DFT results

At the r2SCAN+U+rVV10 level, Mn(NH2)2 (space group P4_2/nmc, No. 137) shows a calculated minimum direct energy gap of 2.23 eV. At the r2SCAN+U level, FeVO4 (space group P2_1, No. 4) shows a calculated minimum direct energy gap of 1.55 eV. Experiment gives FeVO4 (P-1) an optical gap of 2.1 eV. According to r2SCAN+rVV10, Rb2(NH2)Cl (space group Pnma) has a calculated minimum direct energy gap of 3.00 eV. According to HSE06, YH2IO6 (space group P2_1/c, No. 14) has a calculated minimum direct energy gap of 4.77 eV. At the HSE06 level, V2MoO5 (space group C2/c, No. 15) shows a calculated minimum direct energy gap of 1.64 eV and a D_calc of 5.34 g cm⁻³. At the HSE06 level, FeVO3 (space group Pna21) shows a calculated minimum direct energy gap of 1.92 eV. At the HSE06 level, CaMoO3 (space group P-1) shows a calculated minimum direct energy gap of 1.24 eV. According to r²SCAN, Ca6ZrO8 (space group Fm-3m) (no spin) has a calculated minimum direct energy gap of 4.63 eV. At the r2SCAN+rVV10 level, Nb2SiO7 (space group F222, No. 22) shows a calculated minimum direct energy gap of 3.14 eV. According to r2SCAN+rVV10, Cd2Ga3P3Se2 (space group Pca2_1, No. 29) has a calculated minimum direct energy gap of 1.47 eV. At the HSE06 level, Cs2Fe2HfO3(PO4)2 (space group R3, No. 146) shows a calculated minimum direct energy gap of 1.93 eV, a D_calc of 4.23 g cm⁻³ and an E_compound − E_competing phases of 110 meV atom⁻¹. At the r2SCANh level, W2O5Br2 (space group C2/m, No. 12) shows a calculated minimum direct energy gap of 2.43 eV, a calculated band-gap energy (incl. SOC) of 2.18 eV, a D_calc of 5.89 g cm⁻³ and an E_compound − E_competing phases of 9 meV atom⁻¹. According to HSE06, C3O6 (space group P41212) has a calculated minimum direct energy gap of 7.03 eV. At the r2SCAN+U level, VSi(BO3)2 (space group R-3, No. 148) shows a calculated minimum direct energy gap of 3.64 eV. At the r2SCAN+rVV10 level, Sn2GeAs4 (space group P-42m, No. 111) shows a calculated minimum direct energy gap of 0.48 eV. According to r2SCANh, monoclinic LaNbO4 has a calculated minimum direct energy gap of 5.28 eV, a D_calc of 5.89 g cm⁻³ and an E_compound − E_competing phases of -86 meV atom⁻¹. In experiments on it, the band gap is 4.35 eV (monoclinic fergusonite, powder, UV-vis diffuse reflectance) and the density is 5.906 g/cm³ (monoclinic, powder, X-ray density, XRD unit cell). At the r2SCANh level, NaCaHf2Ta4O12 (space group Pmmm, No. 47) shows a calculated minimum direct energy gap of 1.36 eV, a D_calc of 9.09 g cm⁻³ and an E_compound − E_competing phases of 11 meV atom⁻¹. According to r2SCAN+rVV10, GaSnNO4 (space group Pmn2_1, No. 31) has a calculated minimum direct energy gap of 1.61 eV. At the HSE06 level, CaLaThB3N6 (space group P-1) shows a calculated minimum direct energy gap of 3.05 eV. At the HSE06 level, AlN (space group P6_3/mmc, No. 194) shows a calculated minimum direct energy gap of 6.69 eV. Experiment gives AlN (F-43m) a smallest direct gap of 5.93 eV (film, spectroscopic ellipsometry). At the HSE06 level, V2P4S13 (space group P-1, No. 2) shows a calculated minimum direct energy gap of 2.38 eV. At the HSE06 level, LiSiPS (space group Pca21) shows a calculated minimum direct energy gap of 3.53 eV. According to HSE06, Cs4Pt(N3)2 (space group I-42d, No. 122) has a calculated minimum direct energy gap of 2.81 eV and a calculated band-gap energy (incl. SOC) of 2.49 eV. At the r²SCAN level, YNbF6 (space group P312) shows a calculated minimum direct energy gap of 1.54 eV.